PET-MAD-S 1.6 (machine-learned potential) gives In3Al3P5Sb [P3m1] an average volume per atom of 24.3 A^3/atom. hybrid DFT (HSE06) predicts that Ti2Au2AlGa [P-4m2] has a computed band gap of 1.02 eV. DFT (r2SCAN) predicts that SnK2Cl4I2 [I4/mmm] (at the lattice parameters of Rb2SnCl4I2) has a strong optical absorption onset E_onset at 10 μm⁻¹ of 5.427 eV, a power reflection coefficient at 589 nm of 10.98 %, a n(589 nm) of 1.990, an extinction coefficient k at 589 nm of 0.026, a n(193 nm) of 2.290 and an extinction coefficient k at 193 nm of 1.160. PET-OMAD-S (machine-learned potential) predicts that MgAgPt3Si [R3m] has a Voigt–Reuss–Hill shear modulus of 69.60 GPa, an aggregate Young's modulus Y (VRH) of 183.8 GPa, a C11 of 279.5 GPa, a C12 of 118.1 GPa, a C13 of 112.3 GPa and a C33 of 292.0 GPa. DFT (r2SCAN) predicts that ZnCu2GeTe4 [I-42m] (+3.38% shear, axes [001] and [100]) has a mean nearest-neighbour distance of 2.571 Å, a shortest center-to-vertex distance in the Cu coordination polyhedron of 2.545 Å and a largest Cu–ligand distance in the first coordination shell of 2.564 Å. r2SCAN+SOC gives Zr4C3P [R-3m] a formation energy from the elements of -1.17 eV per atom. GW (G0W0 from r2SCAN) predicts that Sc2S2Se [R3m] has a computed band gap of 2.49 eV. As measured, unstrained CdGeP2 (I-42d) has a volume of 22.15 Å³/atom (diffraction). hybrid DFT (HSE06) predicts that cadmium germanium phosphide chalcopyrite (+4.5% biaxial strain parallel to (001)) has an average volume per atom of 23.2 A^3/atom. Experiment gives unstrained W (bcc, Im-3m) a density of 19.3 g/cm³ (wire). DFT (r2SCAN) gives W [Im-3m] (-1.5% uniaxial strain along [110]) a crystallographic density D_x of 19.25 g/cm^3, a mean nearest-neighbour distance of 2.724 Å, a shortest center-to-vertex distance in the W coordination polyhedron of 2.724 Å, a largest W–ligand distance in the first coordination shell of 2.760 Å and a mean transverse normal strain of 0.423 %. DFT (LDA) gives hcp magnesium (+2% biaxial strain parallel to (0001)) (remark: doubtful: the k-mesh, or the interpolation on it, may be too coarse) a lowest zone-center optical phonon frequency (negative if imaginary) of 131.8 cm^-1. DFT (PBEsol) predicts that NaPbMnH6 [F-43m] has a formation energy from the elements of 0.05 eV per atom. DFT (PBEsol) gives LiS8 [Cm] (at 4.5 gigapascals) an average volume per atom of 18.0 A^3/atom. As measured, unstrained InBi (PH4I type (B10), P4/nmm) has a = 5, c = 4.77 Å. DFT (r2SCAN) predicts that InBi [P4/nmm] (+1.6% biaxial strain in the (110) plane) has a unit-cell parameter a of 4.879 Å, a length of lattice vector c of 5.395 Å, a crystallographic density D_x of 8.377 g/cm^3, a mean nearest-neighbour distance of 3.092 Å, a shortest center-to-vertex distance in the Bi coordination polyhedron of 3.092 Å and a largest Bi–ligand distance in the first coordination shell of 3.092 Å. MACE-MPA-0 (machine-learned potential) gives Ni3PtCo2 [P3m1] (-3.6% biaxial strain parallel to (0001)) an average volume per atom of 11.5 A^3/atom. HSE06+D3 gives SeO2 [Pmc21] (+1.5% biaxial strain in the (100) plane) a lattice strain perpendicular to the (100) planes of -0.100 %. DFT (PBEsol) predicts that Sn2MoO6 [P42/mnm] has a density of states within about 0.4 eV of the Fermi energy of 0.355 states/eV per atom, a spin polarization near E_F of 20.15 % and a largest on-site spin moment of 0.674 Bohr magnetons. hybrid DFT (HSE06) predicts that Sn2AuPt9 [P4/mmm] (+2% biaxial strain parallel to (001)) (remark: doubtful) has an E_strained − E_unstrained of 4.973 meV per atom. hybrid DFT (HSE06) gives AlCuPtRu [F-43m] (remark: doubtful) a magnetic moment per atom of 0.49 μB/atom. HSEsol gives ZnWO4 [P2/c] (-1% uniaxial strain along [001]) a computed band gap of 4.37 eV. Measurements on LaBr3 (P63/m) find a volume of 30.98 Å³/atom (diffraction). r2SCAN+D3(BJ) predicts that lanthanum bromide (LaBr3) [Cmcm] has an average volume per atom of 30.9 A^3/atom. r2SCANh gives Zn2Al2S2Se3 [P-3m1] a computed band gap of 1.38 eV. optB86b-vdW gives ScCs2I5 [P4/mmm] (-0.75% axial strain in the [001] direction) (remark: doubtful) a hole effective mass (harmonic mean over directions) of 0.957 m_0. Measurements on Kr (solid, Fm-3m) find a band gap of 11.6 eV (single crystal). HSE06+D3 gives Kr [P63/mmc] a computed direct band gap of 8.647 eV and a total energy with respect to the face-centered cubic phase of -0.06 meV per atom. DFT (LDA) gives Ga2CuPdCa [I-4m2] a density of states within about 0.2 eV of the Fermi energy of 0.451 states/eV per atom.